Calculated properties

Cd1 Te2 Zn1 (No. 122) by HSE06@PBE => calculated smallest direct gap 1.751 eV
Mo1 S8 Ti1 V1 W1 (No. 25) by vdW-DF-cx (remark: doubtful: it includes the strain energy of another functional's geometry) => enthalpy of mixing ΔH$_{mix}$ from the Pmm2 end members V$_2$WMoS$_8$ and Ti$_2$WMoS$_8$ 2.606 meV/atom
Ti2Nb2C3N (I4/mmm) by PET-OMAD-S (machine-learned potential) => bulk modulus B$_0$ 267 GPa
Ge1 Si1 (No. 156), neutral Si vacancy (V$_{Si}$), 36-atom cell, Si-rich growth conditions by MACE-MPA-0 (machine-learned potential) => formation enthalpy 2.13 eV
Ir1 Ru1 (No. 187) by PET-OMAD-S (machine-learned potential) => enthalpy of formation -0.02 eV atom⁻¹
Cu1 O2 Sn1 (No. 8), two-dimensional (2D) nanosheet, 2-layer stack by rVV10 => energy of cleavage 0.50 J/m2
Ga7Te10 (R32), neutral Te vacancy (site 3 of 5), 34-atom cell by DFT-PBE => average outward relaxation of the first-neighbor shell around the defect -0.424 Å, greatest distance moved by any host atom 0.566 Å
Co4 Nb1 Ta1 (No. 216), Al at the Co position (Al$_{Co}$), sublattice concentration 1/16 by DFT-PBE => DOS within ~0.4 eV of E$_F$ 1.452 states/eV per atom, largest local spin magnetic moment μ$_{spin}$ 0.002 μ_B
L10 PdAu (110) (No. 123), 6.0 Å thick layer by DFT-PBEsol => surface energy per unit area 1.67 J/m2
zinc blende cadmium monoxide (110), 3.5 Å thick layer by DFT (LDA) => average nearest-neighbour interatomic distance 2.065 Å, film thickness t from the outermost nuclear positions 1.887 Å, shortest nearest-neighbor distance 2.065 Å
Al3 As1 In1 Sb3 (No. 160) by MACE-MPA-0 (machine-learned potential) => average volume per atom 29.6 Å³/atom
Cd1 Na1 Sb1 (No. 62), neutral Cd vacancy (V$_{Cd}$), supercell size: 24 atoms, reference: pure elements by DFT (r2SCAN) => formation enthalpy 1.33 eV
iridium monosilicide, slab model of the (100) surface, thickness ~8 Å, C replacing the outermost Si atoms by optB86b-vdW => workfunction 5.48 eV
AgPd3Zn4 (R-3m) by SevenNet-0 (machine-learned potential) => elastic constant C$_{44}$ 26.94 GPa, ω$_{max}$(Γ) of the simulation cell 199.8 1/cm, enthalpy of mixing ΔH$_{mix}$ from the R$\bar{3}$m end members AgZn and PdZn -14.96 meV/atom
NbWMo2S8 (P1), P substituting for S (site 5 of 8), 1 in 24 by PBE+D3(BJ) => energy of substitution 1.76 eV
r-boron nitride, two-dimensional (2D) nanosheet, 2-layer stack by DFT (LDA) => calculated energy gap 4.33 eV [observed: BN (R3m): optical gap = 6.15 eV (film, 1 layer, 4 K, deep-UV reflectance contrast)]